Dy2BiO2 (I4/mmm): theory against experiment

### Lattice constant c
| source | value | notes |
|---|---|---|
| DFT-PBEsol | 13.42 Å | calculated |
| measured | 13.299 Å | ThCr2Si2 type, excess O incorporated, nominal Dy2O2Bi + 0.5 CaO, powder XRD Rietveld |
| measured | 13.23 Å | powder |
| measured | 13.27 Å | ThCr2Si2 type, polycrystal, nominal O amount 1.4, powder XRD Rietveld |

### Lattice constant a
| source | value | notes |
|---|---|---|
| DFT-PBEsol | 3.839 Å | calculated |
| measured | 3.876 Å | powder |
| measured | 3.879 Å | ThCr2Si2 type, excess O incorporated, nominal Dy2O2Bi + 0.5 CaO, powder XRD Rietveld |
| measured | 3.882 Å | ThCr2Si2 type, polycrystal, nominal O amount 1.3, powder XRD Rietveld |
| measured | 3.876 Å | ThCr2Si2 type |

### Band gap
| source | value | notes |
|---|---|---|
| DFT-HSE06 | 0.00 eV | calculated |
| WC | 0.00 eV | calculated |
| EV93 | 0.00 eV | calculated |
| DFT-PBEsol | 0.00 eV | calculated |
| measured | 0 eV | ThCr2Si2 type, a metal, no gap |